Computed values

compound, space group, case, theory, remark, top zone-centre optical mode [1/cm], lab value
LiF (lithium fluoride), Fm-3m, at a pressure of 6 GPa, PBEsol, without LO-TO splitting, 369, LiF (Fm-3m) at ambient pressure: highest zone-centre phonon 305.2 cm⁻¹
GaSbBP₃, P3m1, -, PBEsol, without LO-TO splitting, 654, -
chalcopyrite silver gallium telluride, -, -, PBEsol, without LO-TO splitting, 200, -
Mg₂Si (magnesium silicide), Fm-3m, -2.25% (001) biaxial strain, SevenNet-l3i5 (machine-learned potential), without LO-TO splitting, 214, "unstrained Mg2Si (Fm-3m): highest zone-centre phonon 266.9 cm⁻¹ (300 K, infrared-active TO mode)"
white tin (tin), -, +1.5% (001) biaxial strain, SevenNet-0 (machine-learned potential), without LO-TO splitting, 77, "unstrained Sn (beta-Sn, body-centred tetragonal, I41/amd): highest zone-centre phonon 125.1 cm⁻¹ (300 K, Raman scattering)"
magnesium metagermanate ilmenite, -, at a pressure of 4 GPa, PET-OMAD-S (machine-learned potential), without LO-TO splitting, 704, "MgGeO3 (R-3) at ambient pressure: highest zone-centre phonon 722 cm⁻¹ (powder, Raman and infrared spectroscopy)"
ZrS (zirconium monosulfide), P-6m2, in the TiS lattice, PET-OMAD-S (machine-learned potential), without LO-TO splitting, 483, -
cubic zirconium nitride, -, -1% (001) biaxial strain, r2SCAN, without LO-TO splitting, 515, -
B2 MoW, -, -, PBEsol, without LO-TO splitting, 188, -
rock-salt LaS, Fm-3m, "-2.4% biaxial strain in the (001) plane, other dimensions held", PET-OMat-S (machine-learned potential), without LO-TO splitting, 285, -
BaO (barium oxide), P6₃/mmc, -, PBEsol, without LO-TO splitting, 253, BaO (Fm-3m): highest zone-centre phonon 146 cm⁻¹ (infrared TO mode)
Au₂Sc, I4/mmm, -, PET-OMAD-S (machine-learned potential), without LO-TO splitting, 222, -